Formula & Space group & System & Theory & Remark & ΔE_f [eV/atom] & expt. \\
\hline
Cs₂MnI₆ & Fm3̄m & - & SevenNet-l3i5 (machine-learned potential) & - & -1.0 & - \\
CuAl2SbSe2 & I-4m2 & - & HSE06 & doubtful: it includes the strain energy of another functional's geometry & -0.6 & - \\
MnFe₅Ga₄ & P4/mmm & - & HSE06 & doubtful: the cell isn't fully relaxed & 0.1 & - \\
Zr6Pb2O & P-3m1 & - & r²SCAN & doubtful: it includes the strain energy of another functional's geometry & -0.8 & - \\
Ta3Nb3W4Mo4 & Amm2 & Amm2 order with 33% unlike pairs & r²SCAN & - & -0.1 & - \\
ScInBr₆ & Fm3̄m & - & HSE06 & - & -1.3 & - \\
Hf2OF5 & Immm & - & PBEsol & doubtful: two programs disagree under PBEsol & -3.4 & - \\
SmMnSi & P4/nmm & - & MACE-MPA-0 (machine-learned potential) & - & -0.6 & - \\
NiPdIn₂ & Pmmm & atomic ordering with Pmmm symmetry & r²SCAN & - & -0.3 & - \\
Sc₂Rh₄PbAl & P4/mmm & - & PBEsol+SOC & doubtful: it includes the strain energy of another functional's geometry & -0.8 & - \\
Hf4Ru5Ga & P4/mmm & - & MACE-MPA-0 (machine-learned potential) & - & -0.7 & - \\
Ir₂AgRu₄ & Imm2 & - & PBEsol & - & 0.2 & - \\
ordered GaP₀.₆As₀.₄ & C2 & - & r²SCAN & - & -0.5 & - \\
TaW₇ & P4/mmm & - & PET-OMat-S (machine-learned potential) & - & -0.1 & - \\
YIrAl₆ & P4/mmm & - & vdW-DF2 & - & -0.6 & - \\
SrLi₂SiTe₄ & I222 & - & r²SCAN & - & -1.0 & - \\
Ir7GeSi6 & P4/mmm & - & SevenNet-0 (machine-learned potential) & - & -0.4 & - \\
Sc₄SbTe₄ & I4/m & - & PET-OMat-S (machine-learned potential) & - & -1.1 & - \\
HfTiAg & I4mm & - & LDA & - & -0.1 & - \\
Mg₂ZnHg₃O₆ & C2/m & - & PBEsol & - & -1.3 & - \\
Sc₅In₃ & C2/m & - & MACE-MPA-0 (machine-learned potential) & doubtful & -0.4 & - \\
NiMnSb₂O₈ & Cmmm & - & TM & doubtful: it includes the strain energy of another functional's geometry & -1.5 & - \\
CaCu3SiGe3O12 & R-3 & - & r²SCAN & - & -1.8 & - \\
Ca₂RuCoSn₄ & Amm2 & - & LDA & doubtful: it includes the strain energy of another functional's geometry & -0.5 & - \\
TiIrCoAl & F4̄3m & - & RPA@PBEsol & doubtful: it includes the strain energy of another functional's geometry & -0.8 & - \\
AlBN₂ & P2₁/m & - & r2SCAN+rVV10 & doubtful: it includes the strain energy of another functional's geometry & 0.0 & - \\
BaSrLuFeO6 & F-43m & - & r²SCAN & - & -2.8 & - \\
TiCoPtAl & P4₂22 & - & MS-PBEl & - & -0.7 & - \\
M'-YTaO₄ & P2/c & - & r²SCAN & - & -3.6 & formation enthalpy -2067 kJ/mol (M' monoclinic, powder, 298 K, oxide melt solution calorimetry with literature oxide enthalpies) \\
ZnAs₂ & I4₁22 & - & r2SCAN+D4 & doubtful: it includes the strain energy of another functional's geometry & -0.1 & ZnAs2 (P21/c): formation enthalpy -7.6 kcal/mol (298 K) \\
In₂AlSb₂As & Cm & - & PBEsol & - & -0.1 & - \\
YInOSe2 & P4/nmm & - & optB88-vdW & - & -2.0 & - \\